Calculated properties

We ran HSE06 hybrid DFT on corundum-type Ga₂O₃ ((10-10) biaxial strain, ε = +2.4%) and found that its CBM effective mass is 0.25 m_e. Measurements on Ga2O3 (alpha (corundum, rhombohedral), R-3c) find an electron mass of 0.316 m_e (film, along c, infrared ellipsometry).
We ran r2SCAN meta-GGA on orthorhombic PtSnS₂Te₂ in Imm2, No. 44 and found that its longest Sn bond length in the first coordination shell is 2.915 Å.
We ran DFT (PBEsol) on trigonal In₂Co₃ in P-3m1, No. 164 and found that its isotropic aggregate VS is 1.921 km/s and its Debye temperature ΘD from the average sound velocity is 260.5 K.
We ran DFT-LDA on monoclinic SnLi₂Te₃ in Cm, No. 8 (ordered Cm structure) (remark: doubtful: it includes the strain energy of another functional's geometry) and found that its relative energy E_rel (reference: Imm2 ordering) is 66.11 meV atom⁻¹.
We ran DFT (PBEsol) on 9R-BaRuO3 in R-3m (+2% biaxial strain in the (0001) plane) and found that its cell volume per atom is 13.8 Å3/atom. In experiments on unstrained BaRuO3 (R-3m), the volume is 13.78 Å³/atom (diffraction).
When cubic SnCr₃ in Pm-3n, No. 223 is calculated with DFT-LDA, the density of states within about 0.2 eV of the Fermi energy is 0.935 states/eV per atom, the GH is 100.2 GPa, the isotropic Young's modulus in the Voigt–Reuss–Hill (VRH) scheme is 263.0 GPa, the elastic tensor component C11 is 383.6 GPa, the elastic tensor component C12 is 157.4 GPa and the elastic tensor component C44 is 92.48 GPa.
When monoclinic V₃ZrO₈ in Cm, No. 8 is calculated with DFT (PBEsol), the cell volume per atom is 12.0 Å3/atom.
When tetragonal MnMoWV in P4/nmm, No. 129 is calculated with RPA@r²SCAN, the relative energy E_rel (reference: F-43m ordering) is -12.92 meV atom⁻¹.
We ran vdW-DF2 on monoclinic Cu₅Pt in P2/m, No. 10 and found that its lowest optical phonon frequency at Γ (imaginary shown as negative) is 61.26 cm^-1.
When GaTi₄C₃ MAX phase ((0001) biaxial strain, ε = +1%) is calculated with r2SCAN meta-GGA, the length of lattice vector a is 3.114 Å, the cell parameter along the c axis is 23.08 Å, the ρ is 5.092 g cm⁻³, the mean NN distance is 2.204 Å, the shortest Ga–neighbor distance in the first coordination shell is 2.827 Å and the longest Ga bond length in the first coordination shell is 3.114 Å. Experimentally, unstrained GaTi4C3 (MAX phase, P63/mmc) has a = 3.06 Å.
When K2Ge2Se5 in P21/c is calculated with DFT (PBEsol), the heat of formation is -0.66 eV atom⁻¹.
When cubic RhCoRu₆ in Pm-3, No. 200 is calculated with DFT (PBEsol), the reflectance (589 nm) is 79.58 %, the refractive index n (λ = 589 nm) is 1.940, the extinction coefficient at 589 nm is 5.419, the refractive index n (λ = 193 nm) is 0.733 and the extinction coefficient at 193 nm is 2.477.